| compound | symmetry | case | method | remark | result | experiment |
|---|---|---|---|---|---|---|
| ZnAu3 | Pm-3m | - | rMS-RPBEl | - | density of electronic states g(E) within roughly 0.2 eV on either side of the Fermi level 0.324 states/eV per atom; average Fermi velocity 10.25 10⁵ m/s | - |
| NbP | R3m | on the lattice of ZrP | HSE06 | - | density of electronic states g(E) within roughly 0.2 eV on either side of the Fermi level 0.808 states/eV per atom; average Fermi velocity 4.090 10⁵ m/s | - |
| BaCaIr2Ge6 | Amm2 | at 6 GPa | SG4 | - | density of electronic states g(E) within roughly 0.2 eV on either side of the Fermi level 0.352 states/eV per atom | - |
| Au₃RhHf₂ | P4mm | -0.5% uniaxial strain along [110] | PBEsol | - | density of electronic states g(E) within roughly 0.2 eV on either side of the Fermi level 0.455 states/eV per atom; E(ε) − E(0) 0.390 meV per atom; σ_uniaxial (tensile > 0) -1.371 GPa | - |
| AlCuCa | P4/nmm | on the lattice of CaPtAl | HSE06 | - | density of electronic states g(E) within roughly 0.2 eV on either side of the Fermi level 0.398 states/eV per atom | - |
| CuPdLa₂Ge₂ | P-6m2 | +0.8% uniaxial strain along [1-100] | optB88-vdW | - | density of electronic states g(E) within roughly 0.2 eV on either side of the Fermi level 0.587 states/eV per atom | - |
| TiTaCN | Pmm2 | - | LDA | - | density of electronic states g(E) within roughly 0.2 eV on either side of the Fermi level 0.789 states/eV per atom; average Fermi velocity 2.697 10⁵ m/s | - |
| Cu₅Ag | P4/mmm | at 10 GPa | LDA | - | density of electronic states g(E) within roughly 0.2 eV on either side of the Fermi level 0.289 states/eV per atom | - |
| Nb₃Ta₂N₅ | P-6m2 | - | WC | - | density of electronic states g(E) within roughly 0.2 eV on either side of the Fermi level 0.090 states/eV per atom | - |
| AlPdTi | P6₃/mmc | - | OFR2 | - | density of electronic states g(E) within roughly 0.2 eV on either side of the Fermi level 0.736 states/eV per atom | - |
| MnNi7 | Fm-3m | - | HSE06 | doubtful: the cells may be in different spin or electronic states, so their differences needn't come from the stated change | density of electronic states g(E) within roughly 0.2 eV on either side of the Fermi level 0.359 states/eV per atom; spin polarization near the Fermi level -30.12 %; largest local spin magnetic moment μ_spin 3.923 Bohr magnetons | - |
| Cu₃Se₂ | R32 | on the lattice of Pd3Se2 | PBEsol | - | density of electronic states g(E) within roughly 0.2 eV on either side of the Fermi level 0.982 states/eV per atom; Drude plasma energy ħω_p averaged over directions 2.514 eV; free-carrier plasma energy in the ab plane 2.468 eV; unscreened plasma frequency along c 2.602 eV; ρ0λ averaged over transport directions 14.13 10⁻¹⁶ Ω m²; basal-plane ρλ 15.17 10⁻¹⁶ Ω m² | - |
| MnPt5 | Cmmm | +2% biaxial strain in the (010) plane | LDA | - | density of electronic states g(E) within roughly 0.2 eV on either side of the Fermi level 1.145 states/eV per atom; spin polarization near the Fermi level 22.74 %; largest local spin magnetic moment μ_spin 3.580 Bohr magnetons | - |
| α-MoB2 | P6/mmm | - | PBEsol | - | density of electronic states g(E) within roughly 0.2 eV on either side of the Fermi level 0.488 states/eV per atom; average Fermi velocity 6.439 10⁵ m/s | - |
| ZnPd₅Nb | P4/mmm | - | HSE06 | - | density of electronic states g(E) within roughly 0.2 eV on either side of the Fermi level 0.156 states/eV per atom; shear modulus (VRH average) 75.48 GPa; VRH Young's modulus 195.7 GPa; elastic stiffness coefficient c11 256.2 GPa; elastic stiffness coefficient c12 119.9 GPa; elastic stiffness coefficient c13 123.7 GPa | - |
| beta-WB | Cmcm | +1.2% uniaxial strain along [010] | r2SCAN+rVV10 | - | density of electronic states g(E) within roughly 0.2 eV on either side of the Fermi level 0.381 states/eV per atom; average Fermi velocity 6.930 10⁵ m/s | - |
| Al₃TaTi₂ | P2/m | - | HSE06 | - | density of electronic states g(E) within roughly 0.2 eV on either side of the Fermi level 0.492 states/eV per atom | - |
| InPt₂W | P4/mmm | - | HSE06 | - | density of electronic states g(E) within roughly 0.2 eV on either side of the Fermi level 0.430 states/eV per atom; shear modulus (VRH average) 57.16 GPa; VRH Young's modulus 157.6 GPa; elastic stiffness coefficient c11 309.8 GPa; elastic stiffness coefficient c12 158.4 GPa; elastic stiffness coefficient c13 175.7 GPa | - |
| CaAu2Al | R-3m | - | HSE12 | - | density of electronic states g(E) within roughly 0.2 eV on either side of the Fermi level 0.347 states/eV per atom; average Fermi velocity 10.02 10⁵ m/s | - |
| PtSrGe₃ | I4mm | +1.2% uniaxial strain along [001] | r2SCAN | - | density of electronic states g(E) within roughly 0.2 eV on either side of the Fermi level 0.319 states/eV per atom; E(ε) − E(0) 0.807 meV per atom; σ_uniaxial (tensile > 0) 1.024 GPa | - |
| Y₂NBi | P4/nmm | -2% biaxial strain in the (110) plane | AM05 | - | density of electronic states g(E) within roughly 0.2 eV on either side of the Fermi level 0.128 states/eV per atom; E(ε) − E(0) 11.30 meV per atom; average in-plane normal stress (+ tensile, − compressive) -4.105 GPa | - |
| MoHf₂SiC₄ | P3m1 | +2.25% uniaxial strain along [1-100] | PBEsol | - | density of electronic states g(E) within roughly 0.2 eV on either side of the Fermi level 0.286 states/eV per atom; σ_uniaxial (tensile > 0) 4.219 GPa | - |
| Mn₂BaP₂ | P-3m1 | - | PBEsol | - | density of electronic states g(E) within roughly 0.2 eV on either side of the Fermi level 0.719 states/eV per atom; spin polarization near the Fermi level 6.84 %; largest local spin magnetic moment μ_spin 1.760 Bohr magnetons | Mn2BaP2 (ThCr2Si2-type tetragonal, I4/mmm): ordered moment = 4.2 μB (powder, for Mn, neutron diffraction) |
| W₂V₃ | I4/mmm | - | AM05 | - | density of electronic states g(E) within roughly 0.2 eV on either side of the Fermi level 1.049 states/eV per atom | - |
| MoTaAs₂ | Imm2 | - | PBEsol | - | density of electronic states g(E) within roughly 0.2 eV on either side of the Fermi level 0.363 states/eV per atom; average Fermi velocity 4.707 10⁵ m/s; shear modulus (VRH average) 103.6 GPa; VRH Young's modulus 264.3 GPa; Drude plasma energy ħω_p averaged over directions 3.719 eV; ρ0λ averaged over transport directions 18.11 10⁻¹⁶ Ω m² | - |
| GaPd₃Ca₂ | R-3m | - | WC | - | density of electronic states g(E) within roughly 0.2 eV on either side of the Fermi level 0.405 states/eV per atom | - |
| Al₂CaSb₂ | R-3m | - | PBEsol | - | density of electronic states g(E) within roughly 0.2 eV on either side of the Fermi level 0.061 states/eV per atom; shear modulus (VRH average) 26.55 GPa; VRH Young's modulus 67.30 GPa; elastic stiffness coefficient c11 93.61 GPa; elastic stiffness coefficient c12 29.41 GPa; elastic stiffness coefficient c13 30.66 GPa | - |
| AuSb | P6₃/mmc | - | LAK | - | density of electronic states g(E) within roughly 0.2 eV on either side of the Fermi level 0.418 states/eV per atom; average Fermi velocity 8.501 10⁵ m/s | - |
| RhLa₂ | R-3m | - | AM05+SOC | - | density of electronic states g(E) within roughly 0.2 eV on either side of the Fermi level 1.037 states/eV per atom; average Fermi velocity 3.749 10⁵ m/s | - |
| Ti₃Si | I4/mmm | on the lattice of Ti3Ge | PBEsol | - | density of electronic states g(E) within roughly 0.2 eV on either side of the Fermi level 0.952 states/eV per atom; average Fermi velocity 2.526 10⁵ m/s; Drude plasma energy ħω_p averaged over directions 3.579 eV; free-carrier plasma energy in the ab plane 3.800 eV; unscreened plasma frequency along c 3.088 eV; ρ0λ averaged over transport directions 12.63 10⁻¹⁶ Ω m² | - |
| InNi₂Sc | Fm-3m | - | TPSS | - | density of electronic states g(E) within roughly 0.2 eV on either side of the Fermi level 0.609 states/eV per atom; average Fermi velocity 4.940 10⁵ m/s | - |
| Cu₅Ge | R32 | +0.8% biaxial strain in the (0001) plane | r2SCAN+D3(BJ)-ATM | - | density of electronic states g(E) within roughly 0.2 eV on either side of the Fermi level 0.282 states/eV per atom; E(ε) − E(0) 1.382 meV per atom; average in-plane normal stress (+ tensile, − compressive) 2.216 GPa | - |